Computed values

With HSEsol, we obtain for MoSi₃W₂Zr₃ [Amm2, orthorhombic] a theoretical band gap of 0.00 eV. With HSE06+D3, we obtain for At₂Zn [C2/c, monoclinic] a theoretical band gap of 3.19 eV. With DFT-r2SCAN, we obtain for caesium silver bismuth bromide [Fm3̄m, cubic] (under an applied pressure of 4 GPa) a theoretical band gap of 1.43 eV. In the lab, Cs2AgBiBr6 (double perovskite, Fm-3m) at ambient pressure shows a band gap of 1.95 eV (diffuse reflectance). With HSE06+D3(BJ), we obtain for Ga₂GeO₆Zn [P3̄m1, trigonal] a theoretical band gap of 1.23 eV.